First-principles data

r²SCAN+SOC run on CoPdNi2 (space group P4/mmm) finished: magnetic moment = 0.99 μB per atom
GGA-PBEsol run on AgCrO2 (space group Cmcm) finished: magnetic moment = 0.00 μB per atom
r²SCAN run on ScFeB2O6 (space group R-3) (remark: not the ground state) finished: magnetic moment = 0.50 μB per atom
LDA run on MnPbSeTe (space group Pmn21) (remark: not the ground state) finished: magnetic moment = 1.16 μB per atom
rev-vdW-DF2+U run on M'-type GdTaO4, (001) plane strained biaxially by +2%, remaining dimensions unchanged finished: magnetic moment = 1.17 μB per atom; vs experiment: unstrained GdTaO4 (C2/c): saturation moment per atom 1.147 μB (powder, saturating magnetisation at 2 K and 9 T)
r²SCAN+rVV10 run on MnGa (space group Cmcm), applied [100]–[010] shear of +3.6% finished: magnetic moment = 1.66 μB per atom
GGA-PBEsol run on MnAl2Pd9 (space group P-3m1) finished: magnetic moment = 0.34 μB per atom
PBEsol+U run on Eu2Mg4AgAu (space group Amm2) finished: magnetic moment = 1.82 μB per atom